Q: What does PBEsol give for tetragonal MnFeCo₆ (I4/mmm) (remark: doubtful)?
A: The average volume per atom is 10.4 Å^3/atom.

Q: What does SevenNet-0 (machine-learned potential) give for cubic TaO₂ (Fm3̄m)?
A: The average volume per atom is 10.5 Å^3/atom.
As measured, TaO2 (I41/a) has a volume of 11.31 Å³/atom (diffraction).

Task: estimate the MACE-MPA-0 (machine-learned potential) result for Hf2MoWO10 (Pm) (+0.5% biaxial strain in the (001) plane).
Answer: average volume per atom 13.6 Å^3/atom

Task: estimate the rVV10 result for monoclinic C₅H₁₄ClN₃ (P2₁/c).
Answer: average volume per atom 8.5 Å^3/atom
In experiments on it, the volume is 8.91 Å³/atom (120 K, diffraction).

Q: What does LDA give for trigonal Mn₆CN₂ (P3̄1m) (pressurized to 10 GPa) (remark: doubtful: it relaxed to a cell whose proportions differ from the given one's by over 8%)?
A: The average volume per atom is 8.4 Å^3/atom.

Task: estimate the PBEsol result for tetragonal ZnAc₂O₄ (I4/mmm).
Answer: average volume per atom 14.6 Å^3/atom

Q: What does r²SCAN give for rocksalt TaC (Fm3̄m)?
A: The average volume per atom is 11.1 Å^3/atom.
In experiments on it, the volume is 11.04 Å³/atom (diffraction).

Q: What does sX-LDA give for hexagonal Y₂O₃ (P3̄m1)?
A: The average volume per atom is 12.8 Å^3/atom.
In experiments on Y2O3 (Ia-3), the volume is 14.87 Å³/atom (diffraction).

Task: estimate the MACE-MPA-0 (machine-learned potential) result for Li7Mn5O12 (P2/m) (-1% biaxial strain in the (100) plane).
Answer: average volume per atom 9.1 Å^3/atom

Q: What does AM05 give for monoclinic W₂O₅ (C2/c) ((001) plane strained biaxially by -1%)?
A: The average volume per atom is 11.6 Å^3/atom.

Task: estimate the EAM (force field) result for bcc Ag (pressurized to 7.5 GPa).
Answer: average volume per atom 16.1 Å^3/atom
Experimentally, Ag (Fm-3m) at ambient pressure has a volume of 17.06 Å³/atom (diffraction).

Q: What does BEEF-vdW give for Rh7Al (Fm-3m) (-2.25% biaxial strain in the (001) plane)?
A: The average volume per atom is 13.9 Å^3/atom.

Q: What does PET-OMat-S (machine-learned potential) give for tetragonal TiPt₄Al₃ (P4/mmm)?
A: The average volume per atom is 15.0 Å^3/atom.

Q: What does WC give for tetragonal La₄O₃ (I4/mmm)?
A: The average volume per atom is 19.3 Å^3/atom.

Task: estimate the r²SCAN result for orthorhombic Ta₇In (Cmmm) (pressurized to 3 GPa).
Answer: average volume per atom 18.2 Å^3/atom

Q: What does r2SCAN+rVV10 give for HfTeSe4 (P2/m)?
A: The average volume per atom is 26.8 Å^3/atom.

Task: estimate the r²SCAN result for rhombohedral In₄Al₃P₄As₃ (R3m).
Answer: average volume per atom 24.5 Å^3/atom

Task: estimate the HSE06 result for SrCu2SiS4 (P-42c) (at 3 GPa).
Answer: average volume per atom 20.6 Å^3/atom

Q: What does GAM give for monoclinic SrPbCu₄O₆ (C2/m) (under uniaxial strain of -1.5% in the [100] direction)?
A: The average volume per atom is 14.5 Å^3/atom.

Q: What does PBEsol give for tetragonal Mn₅ZnGa₄ (P4/mmm) ((001) plane strained biaxially by +2.4%)?
A: The average volume per atom is 12.9 Å^3/atom.

Q: What does PBEsol give for rhombohedral Y₃Co₇Pt₂ (R3̄m)?
A: The average volume per atom is 14.8 Å^3/atom.

Task: estimate the PBEsol result for trigonal InAl₃SbAs₃ (P3m1).
Answer: average volume per atom 25.7 Å^3/atom

Q: What does PBEsol give for trigonal MgHg₂Se₃ (P3̄m1)?
A: The average volume per atom is 22.3 Å^3/atom.

Q: What does r²SCAN give for tetragonal In₄PAsSb₂ (I4̄2m)?
A: The average volume per atom is 31.0 Å^3/atom.